DFT results

With r²SCAN+D4, we obtain for La2CBr2 [P-3m1] a G of 15 GPa and a Young modulus of 37 GPa.

Calculations on delafossite silver aluminate [R-3m, #166] with HSE06 yield a calculated Eg (direct) of 4.16 eV and a calculated SOC-corrected band gap of 2.80 eV. When AgAlO2 (R-3m) is measured, the band gap is 3.2 eV (3-layer polytype, powder, diffuse reflectance).

Calculations on Sn3Ta7O20 [C2/c, #15] with r2SCAN yield a G of 64 GPa and a Young modulus of 165 GPa.

With r2SCAN, we obtain for CaYNiGa3 [Pmmn] an incompressibility of 68 GPa.

Calculations on a chalcopyrite silver gallium selenide(110) slab with r²SCAN+rVV10 yield a γ_surf of 0.46 J/m2.

With r²SCAN, without spin-orbit coupling, averaged at 300 K, over all directions, we obtain for Mg11ZnP4N4 [P1, #1] a mean hole effective mass mh* of 0.57 m_0.

With the study of a defect (r²SCAN, against HSE06's band edges), we obtain for an O vacancy (V_O) in LiTa5O13 [Pc, #7] an O vacancy formation energy under O-poor conditions with the Fermi level at mid-gap of -1.67 eV.

Calculations on Sc7GaN7 [Cmcm, #63] with r2SCAN yield a volume of 12.0 Å³/atom.

Calculations on CdBeSe2 [I-42d, #122] with r²SCAN+rVV10 yield a calculated bandgap of 2.31 eV.

Calculations on Rb2Sc2Te3S [R3m, #160] with r²SCAN+rVV10 yield a G of 23 GPa and a Young modulus of 58 GPa.

With r2SCAN, we obtain for Hf3AgC2 [P63/mmc] a calculated density of 12.03 g/cm³, an energy relative to the most stable decomposition products of 51 meV per atom, an E_coh of 6.93 eV per atom and a DOS at EF of 0.55 per eV per atom.

With r²SCAN+U, we obtain for AlTi15O32 [I-4m2, #119] (remark: the magnetic order is undecided) a net magnetic moment μ of 0.02 Bohr magnetons per atom.